{"formula": "TiNi2Al", "sg": "Fm-3m", "xc": "DFT (r2SCAN)", "volume [Å³ per atom]": 12.5}
{"formula": "gallium telluride Ga3Te", "sg": "Fm-3m", "xc": "PET-OMat-S (machine-learned potential)", "volume [Å³ per atom]": 23.8}
{"formula": "Mn2SbO4", "sg": "P-1", "xc": "PBE+U", "volume [Å³ per atom]": 15.5}
{"formula": "yttrium barium niobium oxide YBa2NbO6", "sg": "P4/mmm", "xc": "SevenNet-l3i5 (machine-learned potential)", "volume [Å³ per atom]": 15.8, "experiment": "YBa2NbO6 (Fm-3m): volume 14.99 Å³/atom (diffraction)"}
{"formula": "Pd-Mn compound PdMn", "sg": "P4/mmm", "xc": "DFT (r2SCAN)", "remark": "not the ground state", "volume [Å³ per atom]": 15.0, "experiment": "volume 14.84 Å³/atom (diffraction)"}
{"formula": "4H-silicon carbide", "xc": "DFT (PBE)", "volume [Å³ per atom]": 10.5, "experiment": "SiC (R3m): volume 10.36 Å³/atom (diffraction)"}
{"formula": "KNaI2", "sg": "R-3m", "case": "-3% biaxial strain in the (0001) plane", "xc": "DFT (r2SCAN)", "volume [Å³ per atom]": 37.4}
{"formula": "BC2N", "sg": "P2221", "xc": "DFT (PBEsol)", "volume [Å³ per atom]": 5.8}
{"formula": "CeZn5", "sg": "P6/mmm", "case": "-1.2% biaxial strain in the (11-20) plane", "xc": "DFT (PBEsol)", "volume [Å³ per atom]": 16.5, "experiment": "unstrained CeZn5 (P6/mmm): volume 18.06 Å³/atom (diffraction)"}
{"formula": "Sc2PtGa", "sg": "Fm-3m", "xc": "DFT (PBE)", "volume [Å³ per atom]": 18.6}
{"formula": "ordered WGe0.8Si1.2", "sg": "Cm", "case": "(001) biaxial strain, ε = +2%", "xc": "DFT (PBEsol)", "volume [Å³ per atom]": 14.4}
{"formula": "vanadium ruthenium tantalum oxide VRu2TaO8", "sg": "Cmm2", "xc": "DFT (PBEsol)", "volume [Å³ per atom]": 10.4}
{"formula": "TiO2-II", "sg": "Pbcn", "xc": "PET-OMAD-S (machine-learned potential)", "volume [Å³ per atom]": 10.1, "experiment": "TiO2 (P42/mnm): volume 10.41 Å³/atom (diffraction)"}
{"formula": "zinc-blende beryllium oxide", "case": "(111) biaxial strain, ε = +1.6%", "xc": "DFT (r2SCAN)", "volume [Å³ per atom]": 7.1, "experiment": "unstrained BeO (P63mc): volume 6.90 Å³/atom (diffraction)"}
{"formula": "Li-Sn compound Li7Sn2", "sg": "Cmmm", "case": "uniaxial strain ε = +1.5% along [010]", "xc": "DFT (PBEsol)", "volume [Å³ per atom]": 17.4, "experiment": "unstrained Li7Sn2 (Cmmm): volume 17.84 Å³/atom (diffraction)"}
{"formula": "ordered MoSSe0.5Te0.5", "sg": "P3m1", "xc": "vdW-DF", "volume [Å³ per atom]": 22.9}